crystal, space group, system, measured, functional, computed min. direct gap [eV]
WMoTe4, "Pmmn, No. 59", "free-standing 2D crystal, 2 layers", -, GLLB-SC, 1.442
AlGaN2, P-4m2, "(100) surface, 7.9 Å film", -, PBE0, 4.096
YSc2InN4, I4/mmm, "(100) surface, 4.6 Å film", -, PBEsol, 1.193
LaYO3, "P-3m1, No. 164", "(11-20) surface, 5.7 Å film", -, PBE, 2.948
monoclinic GaAlO3, C2/m, "(001) surface, 22.2 Å film", "GaAlO3 (alloy, R-3c): band gap = 6.45 eV (film, XPS energy-loss onset)", HSE06@PBE, 3.756
WMoSTe3, "Cm, No. 8", "free-standing 2D crystal, 3 layers", -, HSE06@PBE, 1.053
LiPO2H2, "C2/m, No. 12", "free-standing 2D crystal, 2 layers", -, HSE06@PBE, 6.794
ScBiSb2Te6, "Pm, No. 6", "free-standing 2D crystal, 1 layer", -, PBE+D3(BJ), 1.169
TiSiC2, "P3m1, No. 156", "(11-20) surface, 9.7 Å film", -, HSE06, 1.731
LiCuS, P63/mmc, "(11-20) surface, 9.7 Å film", -, B3LYP, 3.967
LiInS2, "R3m, No. 160", "(11-20) surface, 3.8 Å film", "bulk LiInS2 (orthorhombic, Pna21): band gap = 3.57 eV", HSE06@PBE, 4.247
HgZnSeTe, "P3m1, No. 156", -, -, HSE03, 0.433
K2NaCl3, "P-3m1, No. 164", "(11-20) surface, 4.3 Å film", -, HSE06@PBE, 5.785
YAlO3, "R-3c, No. 167", "(11-20) surface, 10.6 Å film", -, SCAN, 4.562
InGaO2, R3m, -, -, HSE06@PBE, 0.589
SiGe, "Ama2, No. 40", "(010) surface, 16.6 Å film, hydrogen-capped", -, PBE0@PBE, 2.048